DFT results

When SrIrGa3 [I4mm] is calculated with HSE06, the lowest q = 0 optical phonon frequency ν_opt (minus sign if imaginary) is 82.13 cm-1.

We ran r2SCAN on Hf2AlSi2 [Immm] (+1.6% biaxial strain in the (010) plane, other dimensions held) and found that its lowest q = 0 optical phonon frequency ν_opt (minus sign if imaginary) is 89.48 cm-1.

We ran PBEsol on orthorhombic Ga3InPSb3 [Pmm2] and found that its lowest q = 0 optical phonon frequency ν_opt (minus sign if imaginary) is 35.75 cm-1.

We ran MACE-MPA-0 (machine-learned potential) on cubic PtAuTiMg [F-43m] and found that its lowest q = 0 optical phonon frequency ν_opt (minus sign if imaginary) is 59.39 cm-1.

We ran GAM on tetragonal In2SbBi [I-42d] and found that its lowest q = 0 optical phonon frequency ν_opt (minus sign if imaginary) is 31.20 cm-1.

When monoclinic TlAgRb2I4 [P2/m] is calculated with HSE06, the lowest q = 0 optical phonon frequency ν_opt (minus sign if imaginary) is -38.55 cm-1.

We ran PBEsol on rhombohedral Zn2HgCdS4 [R3m] and found that its lowest q = 0 optical phonon frequency ν_opt (minus sign if imaginary) is 26.93 cm-1.

When tetragonal Mg2GeSiP4 [I-4] (lattice fixed to that of Mg2SnSiP4) is calculated with MACE-MPA-0 (machine-learned potential), the lowest q = 0 optical phonon frequency ν_opt (minus sign if imaginary) is 125.0 cm-1.

When rhombohedral V2TiC2 [R-3m] is calculated with PBEsol, the lowest q = 0 optical phonon frequency ν_opt (minus sign if imaginary) is 163.6 cm-1.

When rhombohedral GaInS2 [R3m] (uniaxial strain ∥ [0001]: +1%) is calculated with HSE06+D3(BJ), the lowest q = 0 optical phonon frequency ν_opt (minus sign if imaginary) is 23.66 cm-1.

When MgSiO3 (Pbca) is measured, the electronic permittivity is 2.69 (along b, 60 K, polarised infrared reflectance). When MgSiO3 (clinoenstatite) is measured, the refractive index is 1.66 (at 589 nm, single listed index). We ran r2SCAN on akimotoite (MgSiO3) and found that its lowest q = 0 optical phonon frequency ν_opt (minus sign if imaginary) is 289.6 cm-1, its direction-averaged optical dielectric constant is 2.997 and its n∞ (orientational average) is 1.731.

We ran PBEsol on trigonal Al2BP3 [P3m1] (uniaxial strain ∥ [0001]: +2%) and found that its lowest q = 0 optical phonon frequency ν_opt (minus sign if imaginary) is 92.17 cm-1, its lattice thermal conductivity at 300 K, averaged over x, y and z is 31.53 W m⁻¹ K⁻¹, its κph(300 K) perpendicular to the c axis is 31.70 W m⁻¹ K⁻¹, its c-axis lattice thermal conductivity at 300 K is 31.21 W m⁻¹ K⁻¹ and its average κL at 300 K (isotopically pure) is 31.67 W m⁻¹ K⁻¹.

When trigonal AlIn3P2As2 [P3m1] is calculated with GFN1-xTB (tight binding), the lowest q = 0 optical phonon frequency ν_opt (minus sign if imaginary) is 20.70 cm-1.

We ran HSE06 on tetragonal Al2Cu2Ti [I4/mmm] and found that its lowest q = 0 optical phonon frequency ν_opt (minus sign if imaginary) is 120.4 cm-1.

We ran PET-MAD-S 1.6 (machine-learned potential) on monoclinic InAlZn4Sr2Si2 [C2] and found that its lowest q = 0 optical phonon frequency ν_opt (minus sign if imaginary) is 72.78 cm-1.

When cubic ZnO [F-43m] (uniaxial strain ∥ [001]: -1.2%) is calculated with HSE06, the lowest q = 0 optical phonon frequency ν_opt (minus sign if imaginary) is 383.4 cm-1.